1. trigonal NbWSSe3 [P3m1], neutral W on the Se site (site 2 of 3), 24-atom supercell: optB88-vdW DOS near EF (about ±0.4 eV) 0.556 states/eV per atom
2. defect chalcopyrite HgGa2Se4, neutral Se on the Ga site (site 2 of 2), 35-atom supercell: r2SCAN net spin magnetization integrated over the cell 1 μ_B
3. B1 SiC: PET-OMat-S (machine-learned potential) volume per atom 8.4 A^3/atom; vs observed: SiC (R3m): volume = 10.33 Å³/atom (diffraction)
4. TaMo2 [Fmmm], (100) surface, 6.3 Å film: PBEsol surface energy 3.68 J/m^2
5. half-Heusler YPdSb [F-43m], neutral Pd interstitial, 24-atom cell, from the pure elements: PBE formation enthalpy 0.39 eV
6. Nb, (111) surface, 6.6-Å-thick slab: PBE (remark: doubtful: it includes the strain energy of another functional's geometry) surface energy 2.45 J/m^2; vs observed: Nb (Im-3m): mean surface energy = 2.1 J/m² (high temperature, printed temperature unit doubtful)
7. Au: LDA volume per atom 16.8 A^3/atom; vs observed: volume = 16.88 Å³/atom (293 K, diffraction)
8. Li3Sb [Fm-3m], neutral Li vacancy (next to 8 Li), 32-atom cell: PBE0 (remark: doubtful: the k-mesh, or the interpolation on it, may be too coarse) computed largest gap near EF 1.265 eV; vs observed: undoped Li3Sb (β, Fm-3m): band gap = 1.25 eV
9. AlInGa4Se6, two-dimensional (2D) nanosheet: PBE (remark: doubtful) electron affinity χ 4.01 eV
10. tetragonal Fe2Ni3Zn [P4/mmm], Pt atom occupying a Ni lattice site (site 2 of 4), with 8.33% platinum: r2SCAN DOS near EF (about ±0.4 eV) 0.548 states/eV per atom, spin polarization near the Fermi level -46.46 %, net spin magnetization integrated over the cell 28.46 μ_B, largest local spin magnetic moment μ_spin 2.974 μ_B
11. monoclinic Na6Cl5Br [C2/m], neutral Na vacancy defect (next to 1 Br and 5 Cl), 36-atom supercell: r2SCAN+D4 net spin magnetization integrated over the cell 1 μ_B, largest local spin magnetic moment μ_spin 0.250 μ_B
12. orthorhombic Sb2Se3 [Pnma], two-dimensional (2D) nanosheet, thickness 1 layer: HSE06@PBE electron affinity χ 4.15 eV; vs observed: Sb2Se3 (Pnma): electron affinity = 4.15 eV
13. monoclinic HfZrTi2S8 [P2/m]: SevenNet-0+D3(BJ) (machine-learned potential) formation enthalpy -1.51 eV/atom
14. hexagonal NbMoS2Se2 [P-6m2], Cl atom occupying a S lattice site, 1/8 substitution: LDA DOS near EF (about ±0.4 eV) 0.305 states/eV per atom
15. monoclinic W2Mo3S3Se7 [Cm]: rVV10 formation enthalpy -0.66 eV/atom
16. cubic WAu3 [Fm-3m]: RPBE (remark: doubtful) DOS near EF (about ±0.4 eV) 0.906 states/eV per atom
17. monoclinic Ni2GeSi [P2_1/m], (010) surface, 3.4-Å-thick slab: PW91 DOS near EF (about ±0.2 eV) 0.642 states/eV per atom
18. trigonal SrGa2H2 [P-3m1], neutral Sr vacancy defect, 30-atom supercell: PBE DOS near EF (about ±0.4 eV) 0.149 states/eV per atom
19. trigonal Al4Se3S [P3m1], Zn atom occupying an Al lattice site (site 4 of 4), 1/16 substitution: r2SCAN+D3(BJ) lattice constant a 3.716 Å, lattice parameter c 16.06 Å, mean dopant-site bond length (CN = 4) 2.456 Å, volumetric strain based on volume per atom -0.708 %
20. rhombohedral NaInF4 [R-3m]: PBE lowest optical-branch frequency at the BZ center (negative for an imaginary mode) 108.3 cm⁻¹, average high-frequency dielectric constant 2.328, orientationally averaged refractive index in the long-wavelength limit 1.526, double refraction (ne − no) -0.023
21. orthorhombic InS [Pnnm], neutral S interstitial, 32-atom cell: PBEsol maximum change in position of a host atom 0.998 Å
22. tetragonal Ba2F2BrI [P4mm]: r2SCAN average high-frequency dielectric constant 3.230, orientationally averaged refractive index in the long-wavelength limit 1.797, double refraction (ne − no) -0.036
23. monoclinic Ge2SSe [P2_1/m]: rev-vdW-DF2 volume per atom 22.2 A^3/atom
24. cubic Cs2AgGaF6 [Fm-3m]: PBE+D3 computed electronic band gap 2.69 eV